Computed values

InAsO4 [Cmcm] by LDA (remark: without LO-TO splitting) → highest phonon wavenumber at q = 0 (without LO–TO splitting) 901 cm-1
Al₄AsSb₃ [P4̄m2], under uniaxial strain of +2% in the [100] direction by r²SCAN (remark: without LO-TO splitting) → highest phonon wavenumber at q = 0 (without LO–TO splitting) 348 cm-1
MgHgTe2 [P-4m2], +1% biaxial strain in the (001) plane by B3LYP+SOC (remark: without LO-TO splitting) → highest phonon wavenumber at q = 0 (without LO–TO splitting) 234 cm-1
WPtPbO₆ [P312] by PET-OMAD-S (machine-learned potential) (remark: without LO-TO splitting) → highest phonon wavenumber at q = 0 (without LO–TO splitting) 753 cm-1
GaAuYLi [F4̄3m] by r²SCAN (remark: without LO-TO splitting) → highest phonon wavenumber at q = 0 (without LO–TO splitting) 288 cm-1
CsScS2 [R-3m] by LDA (remark: without LO-TO splitting) → highest phonon wavenumber at q = 0 (without LO–TO splitting) 332 cm-1
MgMn2O8 [P-3m1] by HSE06+D3 (remark: doubtful: it relaxed to a cell whose proportions differ from the given one's by over 8%; without LO-TO splitting) → highest phonon wavenumber at q = 0 (without LO–TO splitting) 1115 cm-1
MgK₂GeSe₄ [I4̄2m], +1.2% isotropic strain within the (110) plane by GGA-PBEsol (remark: without LO-TO splitting) → highest phonon wavenumber at q = 0 (without LO–TO splitting) 299 cm-1
CoTiSi [P4/nmm], at 5 GPa by HSE (remark: without LO-TO splitting) → highest phonon wavenumber at q = 0 (without LO–TO splitting) 455 cm-1
CaPtAu2 [P4/mmm] by r²SCAN (remark: without LO-TO splitting) → highest phonon wavenumber at q = 0 (without LO–TO splitting) 242 cm-1
Cu₂GeSiAs₄ [I4̄2m] by r²SCAN (remark: without LO-TO splitting) → highest phonon wavenumber at q = 0 (without LO–TO splitting) 409 cm-1
BaTiP2S8 [P-3] by GGA-PBEsol (remark: without LO-TO splitting) → highest phonon wavenumber at q = 0 (without LO–TO splitting) 597 cm-1
AuCuGa2O4 [P-6m2], at 4 GPa by PBEsol+D3(BJ) (remark: without LO-TO splitting) → highest phonon wavenumber at q = 0 (without LO–TO splitting) 774 cm-1
Ag2O3 [Fdd2], -2% biaxial strain in the (100) plane by HSE (remark: without LO-TO splitting) → highest phonon wavenumber at q = 0 (without LO–TO splitting) 625 cm-1
reidite (ZrSiO₄) [I4₁/a], (001) biaxial strain, ε∥ = +2.4%, ε⊥ = 0 by r²SCAN (remark: without LO-TO splitting) → highest phonon wavenumber at q = 0 (without LO–TO splitting) 828 cm-1 [expt.: unstrained ZrSiO4 (I41/a): highest zone-centre phonon = 887 cm⁻¹ (298 K, Raman)]
LaAu4In [F-43m] by SOGGA (remark: without LO-TO splitting) → highest phonon wavenumber at q = 0 (without LO–TO splitting) 204 cm-1
Pd₂LaCaAs₂ [P3̄m1], uniaxial [112̄0] strain of +3.6%, laterally clamped by r²SCAN (remark: without LO-TO splitting) → highest phonon wavenumber at q = 0 (without LO–TO splitting) 200 cm-1
ZnLi₂I₄ [Cmmm] by PET-OMAD-S+D3(BJ) (machine-learned potential) (remark: without LO-TO splitting) → highest phonon wavenumber at q = 0 (without LO–TO splitting) 327 cm-1
Cu₄AuHf [F4̄3m], (001) biaxial strain, ε∥ = +2%, ε⊥ = 0 by HSE (remark: without LO-TO splitting) → highest phonon wavenumber at q = 0 (without LO–TO splitting) 301 cm-1
A15 AuV₃, (110) biaxial strain, ε∥ = +1.6%, ε⊥ = 0 by HSE (remark: without LO-TO splitting) → highest phonon wavenumber at q = 0 (without LO–TO splitting) 267 cm-1
wurtzite-derived Zn₂PN₃, (010) biaxial strain, ε∥ = +2%, ε⊥ = 0 by r²SCAN (remark: without LO-TO splitting) → highest phonon wavenumber at q = 0 (without LO–TO splitting) 952 cm-1
TlCuSe₂ [P4̄m2] by LDA (remark: without LO-TO splitting) → highest phonon wavenumber at q = 0 (without LO–TO splitting) 206 cm-1
WSe₃ [Im3̄], -1% isotropic strain within the (001) plane by GFN1-xTB (tight binding) (remark: without LO-TO splitting) → highest phonon wavenumber at q = 0 (without LO–TO splitting) 294 cm-1
ZrScO [P4/nmm] by SevenNet-0 (machine-learned potential) (remark: without LO-TO splitting) → highest phonon wavenumber at q = 0 (without LO–TO splitting) 468 cm-1